First-principles data

WC gives tetragonal Ba2SnTiO6 (P4/mmm) an average volume per atom of 13.4 Å3/atom.
DFT-PBEsol gives SnPbSeTe (P4/mmm) (-3% uniaxial strain along [001]) an average volume per atom of 29.1 Å3/atom.
DFT-PBEsol predicts that orthorhombic SbTaN2O (Fmmm) has an average volume per atom of 12.9 Å3/atom.
DFT-PBE gives Na (P63/mmc) an average volume per atom of 37.5 Å3/atom. When it is measured, the volume is 37.81 Å³/atom (5 K, diffraction).
DFT-PBE predicts that lead-tin yellow type I (Pb2SnO4) (P42/mbc) (pressurized to 4 GPa) has an average volume per atom of 17.2 Å3/atom.
PET-MAD-S 1.6 (machine-learned potential) predicts that tetragonal HfZrC2 (P4/mmm) has an average volume per atom of 12.8 Å3/atom.
AM05 predicts that trigonal InGa3Sb3As (P3m1) has an average volume per atom of 29.1 Å3/atom.
DFT-r2SCAN gives orthorhombic Si2GeSn (Pmm2) (+3% (001) biaxial strain) an average volume per atom of 25.0 Å3/atom.